{"compound": "Ca2CdSbBi", "space_group": "Cmc21, #36", "method": "DD-PBE0", "calculated smallest valence-to-conduction band gap at the same k-point [eV]": 0.500}
{"compound": "ordered Ga0.5Al0.5N", "space_group": "R3m, #160", "system": "+2.4% equibiaxial strain in (0001)", "method": "DFT-HSE06", "calculated smallest valence-to-conduction band gap at the same k-point [eV]": 3.646}
{"compound": "ZnZrO3", "space_group": "Pnma, #62", "method": "DFT-PBEsol", "calculated smallest valence-to-conduction band gap at the same k-point [eV]": 3.125}
{"compound": "CO2", "space_group": "C2", "system": "-3% biaxial strain in the (001) plane", "method": "AM05", "calculated smallest valence-to-conduction band gap at the same k-point [eV]": 7.932}
{"compound": "In2Te5", "space_group": "C2/m", "system": "+0.75% uniaxial strain along [010]", "method": "MS0", "calculated smallest valence-to-conduction band gap at the same k-point [eV]": 1.198}
{"compound": "RuAsS", "space_group": "P21/c, #14", "system": "cell parameters taken from RuAsSe", "method": "rev-vdW-DF2", "calculated smallest valence-to-conduction band gap at the same k-point [eV]": 1.025}
{"compound": "ordered Mg0.5Zn0.5Te", "space_group": "P-4m2, #115", "system": "+1.5% equibiaxial strain in (100)", "method": "DFT (LDA)", "calculated smallest valence-to-conduction band gap at the same k-point [eV]": 1.396}
{"compound": "GaI", "space_group": "C2/m, #12", "method": "HSE06+D3(BJ)", "calculated smallest valence-to-conduction band gap at the same k-point [eV]": 1.207}
{"compound": "wurtzite BN", "system": "ε = -4.5% along [11-20], all other strain components zero", "method": "AM05", "calculated smallest valence-to-conduction band gap at the same k-point [eV]": 7.812, "measured": "BN (hexagonal layered, P63/mmc): smallest direct gap 6.36 eV (film, 300 K, photocurrent excitation spectroscopy)"}
{"compound": "Ga2AlN3", "space_group": "P31m, #157", "method": "DFT-HSE06", "calculated smallest valence-to-conduction band gap at the same k-point [eV]": 3.925, "measured": "Ga2AlN3 (alloy, P63mc): band gap 4.09 eV (film, photoluminescence peak)"}
{"compound": "K2Al2P2S", "space_group": "C2/m, #12", "method": "DFT-r2SCAN", "calculated smallest valence-to-conduction band gap at the same k-point [eV]": 2.676}
{"compound": "B2NP", "space_group": "P-4m2, #115", "method": "PBEsol+D4", "calculated smallest valence-to-conduction band gap at the same k-point [eV]": 1.038}
{"compound": "Ga2Se3", "space_group": "I41md", "system": "+2.4% biaxial strain in the (001) plane", "method": "evGW0@r²SCAN", "calculated smallest valence-to-conduction band gap at the same k-point [eV]": 3.296, "measured": "unstrained Ga2Se3 (α, sphalerite, F-43m): smallest direct gap 2.1 eV"}
{"compound": "ordered HfAuIn0.25Ga0.75", "space_group": "P-43m, #215", "system": "at 3 GPa", "method": "DD-r²SCANH", "calculated smallest valence-to-conduction band gap at the same k-point [eV]": 0.854}
{"compound": "LiAgSO4", "space_group": "I-4, #82", "method": "TM", "calculated smallest valence-to-conduction band gap at the same k-point [eV]": 3.191}
{"compound": "ordered Cd0.5Zn0.5Se0.25Te0.75", "space_group": "R3m, #160", "method": "DFT-HSE06", "calculated smallest valence-to-conduction band gap at the same k-point [eV]": 1.367}
{"compound": "Mg3SnTe4", "space_group": "R-3m, #166", "method": "DFT-r2SCAN", "calculated smallest valence-to-conduction band gap at the same k-point [eV]": 1.536}
{"compound": "ordered Mg0.4Zn0.6S0.8Se0.2", "space_group": "I-4m2, #119", "method": "vdW-DF2", "calculated smallest valence-to-conduction band gap at the same k-point [eV]": 1.900}
{"compound": "Cu3AgCl4", "space_group": "I-42m", "system": "+1.6% biaxial strain in the (001) plane, other dimensions held", "method": "DFT-PBEsol", "calculated smallest valence-to-conduction band gap at the same k-point [eV]": 0.339}
{"compound": "NaSbF6", "space_group": "R-3, #148", "system": "cell parameters taken from NaBiF6", "method": "PBE0@PBE", "calculated smallest valence-to-conduction band gap at the same k-point [eV]": 8.517}
{"compound": "RbSbTe2", "space_group": "R3m", "method": "MS2", "calculated smallest valence-to-conduction band gap at the same k-point [eV]": 1.317}
{"compound": "NiAs-type MgO", "space_group": "P63/mmc, #194", "method": "TASK", "calculated smallest valence-to-conduction band gap at the same k-point [eV]": 7.204, "measured": "MgO (Fm-3m): band gap 7.8 eV"}
{"compound": "K3InNb2O8", "space_group": "P-3m1, #164", "method": "DFT-HSE06", "calculated smallest valence-to-conduction band gap at the same k-point [eV]": 5.921}
{"compound": "LuTaN2O", "space_group": "Pmc21, #26", "system": "cell parameters taken from LaTaN2O", "method": "DD-RSH-CAM", "calculated smallest valence-to-conduction band gap at the same k-point [eV]": 3.179}
{"compound": "Pb4GeSe3Te2", "space_group": "R3m, #160", "system": "cell parameters taken from Pb4SnSe3Te2", "method": "DFT-r2SCAN", "remark": "doubtful: the cells may differ in a second way, such as a distortion that only some of them made, so their differences needn't come from the stated change", "calculated smallest valence-to-conduction band gap at the same k-point [eV]": 0.831}
{"compound": "elpasolite Cs2NaLuBr6", "space_group": "Fm-3m", "method": "RS-DDH", "calculated smallest valence-to-conduction band gap at the same k-point [eV]": 6.747}
{"compound": "SnGeSi4", "space_group": "P3m1, #156", "system": "at 2 GPa", "method": "DFT-r2SCAN", "calculated smallest valence-to-conduction band gap at the same k-point [eV]": 0.588}
{"compound": "SnSiO3", "space_group": "R-3, #148", "method": "MS2", "calculated smallest valence-to-conduction band gap at the same k-point [eV]": 3.246}
{"compound": "Sc4SnO8", "space_group": "C2/m", "system": "on the lattice of Sc4GeO8", "method": "DFT-r2SCAN", "calculated smallest valence-to-conduction band gap at the same k-point [eV]": 4.709}
{"compound": "ordered In0.25Ga0.25Al0.5N", "space_group": "Amm2, #38", "method": "MGGAC", "calculated smallest valence-to-conduction band gap at the same k-point [eV]": 2.405}
{"compound": "Ca2NH", "space_group": "P-3m1", "method": "HISS+SOC", "calculated smallest valence-to-conduction band gap at the same k-point [eV]": 3.132}
{"compound": "Bi2Si2O7", "space_group": "C2/m, #12", "system": "at 12 GPa", "method": "rev-vdW-DF2", "calculated smallest valence-to-conduction band gap at the same k-point [eV]": 2.919}